{"compound": "ordered NiPdGe0.5Si1.5", "space_group": "Pm", "method": "r2SCAN meta-GGA", "remark": "doubtful: it includes the strain energy of another functional's geometry", "ΔE_mix vs. Pm Ni4GeSi3 and Pm Pd4GeSi3 [meV per atom]": 47.00}
{"compound": "ordered BiBr1.5I1.5", "space_group": "Cm", "system": "2D sheet, 1 ML", "method": "DFT (PBE)", "remark": "doubtful", "ionization potential (IP) [eV]": 6.6}
{"compound": "ordered MgTe0.5Se0.5", "space_group": "P-4m2", "method": "DFT (PBE)", "a-axis lattice constant [angstrom]": 4.427, "c [angstrom]": 6.231}
{"compound": "Sc3Al2N5", "space_group": "R-3m", "system": "neutral Sc vacancy (site 2 of 2), 40-atom cell, from the pure elements", "method": "DFT (PBE)", "defect formation energy [eV]": 9.1}
{"compound": "HfZrNbS6", "space_group": "Cm", "system": "P substitutional on S (PS) (next to 1 Nb and 2 Zr), P doping level: 8.33%", "method": "DFT-LDA", "remark": "doubtful", "D(E) averaged from about 0.4 eV below to about 0.4 eV above EF [states/eV per atom]": 0.250}
{"compound": "Bi2Pd", "space_group": "I4/mmm", "method": "DFT (PBE)", "D(E) averaged from about 0.2 eV below to about 0.2 eV above EF [states/eV per atom]": 0.422, "Fermi-surface average of vF [10⁵ m/s]": 8.505}
{"compound": "T′-La2CuO4", "space_group": "I4/mmm", "method": "DFT (PBEsol)", "mean atomic volume [Å3/atom]": 14, "experiment": "La2CuO4 (Cmce): volume = 13.63 Å³/atom (diffraction)"}
{"compound": "ZrPtSi", "space_group": "Pnma", "system": "neutral Zr interstitial (Zr_i), supercell size: 24 atoms", "method": "DFT (PBE)", "largest atomic shift in the host crystal [angstrom]": 0.885}
{"compound": "monoclinic indium germanate", "system": "Ga substitutional on Ge (GaGe), 1 out of 6", "method": "PET-OMat-S (machine-learned potential)", "substitution energy [eV]": 1.4}
{"compound": "ordered HgS0.25Te0.75", "space_group": "I-42m", "system": "P substitutional on S (PS), 1 out of 4", "method": "DFT (PBEsol)", "substitution energy [eV]": 0.8}
{"compound": "VSn2PtS8", "space_group": "P2", "system": "2D sheet, 2L", "method": "PBE+D3(BJ)", "remark": "doubtful: the cells may differ in a second way, such as a distortion that only some of them made, so their differences needn't come from the stated change", "average distance from each atom to its closest neighbor [angstrom]": 2.386, "vertical height h between the lowest and highest atoms [angstrom]": 8.443, "average spacing between neighboring layers [angstrom]": 5.500}
{"compound": "actinium nitride (AcN)", "space_group": "P63mc", "system": "Ba substitutional on Ac (BaAc), 1 out of 18", "method": "r2SCAN meta-GGA", "a-axis lattice constant [angstrom]": 4.303, "c [angstrom]": 6.208, "mean dopant–neighbour distance over the 4 closest atoms [angstrom]": 2.730, "volume change per atom [%]": -0.257}